Computed values

HSE06 run on AuBaF (P4/nmm, tetragonal) finished: calculated least direct gap = 2.08 eV, density = 7.83 g/cm³, energy above competing phases = 124 meV/atom
r2SCAN+rVV10 run on Rb₂PoBr₆ (C2/m, monoclinic), spin-restricted finished: calculated least direct gap = 3.05 eV
HSE06 run on TiGeSiO6 (Cc) finished: calculated least direct gap = 6.26 eV, density = 2.69 g/cm³
HSE06 run on Zr3Pt3As4 (I-43d) finished: calculated least direct gap = 1.74 eV
HSE06 run on copper gallium telluride (Pna2₁, orthorhombic) finished: calculated least direct gap = 1.46 eV; vs observed: CuGaTe2 (I-42d): band gap = 1.2 eV
HSE06 run on V2O5 (Fdd2) finished: calculated least direct gap = 4.17 eV; vs observed: V2O5 (Pmmn): smallest direct gap = 2.3 eV (powder, diffuse reflectance)
HSE06 run on CaYO₄N (Cm, monoclinic) finished: calculated least direct gap = 4.02 eV, energy above competing phases = 122 meV/atom
HSE06 run on TlAgSe (F-43m) finished: calculated least direct gap = 0.57 eV